{"formula": "monoclinic C₈H₇KO₂S", "sg": "P2₁/c", "xc": "r2SCAN meta-GGA", "r²SCAN bandgap excluding SOC [eV]": 3.42}
{"formula": "orthorhombic NaSrBr₂Cl", "sg": "Cmcm", "xc": "r2SCAN meta-GGA", "r²SCAN bandgap excluding SOC [eV]": 5.23}
{"formula": "hexagonal CaNiO₃ (calcium nickel oxide)", "sg": "P6₃mc", "xc": "r2SCAN meta-GGA", "r²SCAN bandgap excluding SOC [eV]": 1.67}
{"formula": "trigonal CaTaSbO₆", "sg": "P3̄1c", "xc": "r2SCAN meta-GGA", "r²SCAN bandgap excluding SOC [eV]": 3.80}
{"formula": "orthorhombic La₂(CN₂)NBr", "sg": "Cmmm", "xc": "r2SCAN meta-GGA", "r²SCAN bandgap excluding SOC [eV]": 2.02}
{"formula": "monoclinic C₁₁H₁₁Br₂N₂Sb", "sg": "P2₁/m", "xc": "r2SCAN meta-GGA", "r²SCAN bandgap excluding SOC [eV]": 2.12}
{"formula": "trigonal Hg₃ZrSe₂F₆", "sg": "P3̄m1", "xc": "r2SCAN meta-GGA", "r²SCAN bandgap excluding SOC [eV]": 3.77}
{"formula": "double perovskite Cs₂LiLuCl₆", "xc": "r2SCAN meta-GGA", "r²SCAN bandgap excluding SOC [eV]": 5.81}
{"formula": "zinc-blende AlAs", "sg": "F4̄3m", "xc": "r2SCAN meta-GGA", "r²SCAN bandgap excluding SOC [eV]": 1.81, "measured": "band gap 2.16 eV (298 K)"}
{"formula": "monoclinic LiTlCl₄ (lithium thallium chloride)", "sg": "C2/m", "xc": "r2SCAN meta-GGA", "r²SCAN bandgap excluding SOC [eV]": 2.46}
{"formula": "SnO", "sg": "I4/m", "xc": "r2SCAN meta-GGA", "r²SCAN bandgap excluding SOC [eV]": 1.32, "measured": "SnO (P4/nmm): band gap 0.7 eV"}
{"formula": "monoclinic AuAsO₄", "sg": "Cc", "xc": "r2SCAN meta-GGA", "r²SCAN bandgap excluding SOC [eV]": 2.22}
{"formula": "hexagonal ordered LaI₁.₅Cl₁.₅", "sg": "P6̄", "xc": "r2SCAN meta-GGA", "r²SCAN bandgap excluding SOC [eV]": 3.13}
{"formula": "Mg3ZnO4", "sg": "Pmmm", "xc": "r2SCAN meta-GGA", "r²SCAN bandgap excluding SOC [eV]": 3.76}
{"formula": "triclinic C₁₃H₁₂AlCl₃N₂", "sg": "P1̄", "xc": "r2SCAN meta-GGA", "r²SCAN bandgap excluding SOC [eV]": 3.26}
{"formula": "triclinic C₂₀H₃₂Cl₉In₃P₄", "sg": "P1", "xc": "r2SCAN meta-GGA", "r²SCAN bandgap excluding SOC [eV]": 3.59}
{"formula": "monoclinic Cs₂BaCeSe₄ (cesium barium cerium selenide)", "sg": "P2/m", "xc": "r2SCAN meta-GGA", "r²SCAN bandgap excluding SOC [eV]": 0.81}
{"formula": "monoclinic NaTl₂GaBr₄ (sodium thallium gallium bromide)", "sg": "P2/m", "xc": "r2SCAN meta-GGA", "r²SCAN bandgap excluding SOC [eV]": 1.87}
{"formula": "tetragonal Rb₂CdSnTe₄ (rubidium cadmium tin telluride)", "sg": "I4̄2m", "xc": "r2SCAN meta-GGA", "r²SCAN bandgap excluding SOC [eV]": 1.10}
{"formula": "monoclinic K₃Tl₂AgCl₆ (potassium thallium silver chloride)", "sg": "C2/m", "xc": "r2SCAN meta-GGA", "r²SCAN bandgap excluding SOC [eV]": 3.98}
{"formula": "monoclinic ZnWO₄ (zinc tungsten oxide)", "sg": "P2₁/c", "xc": "r2SCAN meta-GGA", "r²SCAN bandgap excluding SOC [eV]": 1.09}
{"formula": "triclinic C₄H₃₂N₂O₂₀P₄Zn", "sg": "P1̄", "xc": "r2SCAN meta-GGA", "r²SCAN bandgap excluding SOC [eV]": 5.92}
{"formula": "monoclinic K₂SrHfTe₄ (potassium strontium hafnium telluride)", "sg": "P2/m", "xc": "r2SCAN meta-GGA", "r²SCAN bandgap excluding SOC [eV]": 0.66}
{"formula": "Li3(NH3)12AsSe4", "sg": "I-43m", "xc": "r2SCAN meta-GGA", "r²SCAN bandgap excluding SOC [eV]": 2.34}